Simulation summary

PBEsol run on CuMnSb (I-4m2) finished: density of states N(E) averaged over approximately E_F ± 0.4 eV = 0.432 states/eV per atom, maximum spin magnetic moment on a single atom = 3.779 μ_B; vs experiment: CuMnSb (cubic, F-43m): ordered moment 3.9 μB (for Mn, 4.2 K)
MACE-MPA-0 (machine-learned potential) run on Si (silicon) finished: mean atomic volume = 20.4 Å^3/atom; vs experiment: volume 20.02 Å³/atom (diffraction)
PBEsol run on AlB2-type yttrium diboride (P6/mmm), neutral H at an interstitial site (H_i), 24-atom simulation cell finished: density of states N(E) averaged over approximately E_F ± 0.4 eV = 0.305 states/eV per atom
LDA run on Ru (ruthenium), (10-10) surface plane, t_film = 7.0 Å finished: work function = 5.21 eV; vs experiment: work function 4.6 eV (single crystal, (10-10) face, recommended from several methods)
r²SCAN+D3(BJ) run on (110) anatase iridium oxide surface (I41/amd), t_film = 5.5 Å finished: conduction band minimum below the vacuum level = 5.46 eV
PBEsol run on rutile GeO2 (P42/mnm) finished: mean atomic volume = 9.4 Å^3/atom; vs experiment: volume 9.26 Å³/atom (diffraction)
HSE06 run on (11-20) ordered AlP0.5As0.5 surface (P3m1), t_film = 9.9 Å finished: conduction band minimum below the vacuum level = 3.66 eV
PBE run on HfGeO4 (hafnium germanate) (C2/c), vanadium substitutional on Hf, substitution level 1/4 finished: a-axis lattice constant = 6.884 Å, lattice parameter b = 10.46 Å, c = 4.866 Å, average bond length at the dopant site (8 nearest neighbors) = 2.129 Å, change in average atomic volume = -2.847 %
PBEsol run on Si4C (I-4m2), (100) surface, 5.3 Å film finished: density of states N(E) averaged over approximately E_F ± 0.2 eV = 0.433 states/eV per atom
PET-OMat-S (machine-learned potential) run on NbWSe4 (P-6m2), neutral Se vacancy defect (v_Se) (next to 3 Nb), pure-element reservoirs, 24-atom supercell (remark: doubtful: it includes the strain energy of another functional's geometry) finished: formation enthalpy = 2.25 eV
PET-OMAD-S+D3(BJ) (machine-learned potential) run on In6Te2Se3S (Cm), 2D sheet, 2 ML finished: energy of cleavage = 0.46 J/m2
PET-OMAD-S (machine-learned potential) run on ordered PdTe1.25Se0.75 (P3m1) finished: mean atomic volume = 22.0 Å^3/atom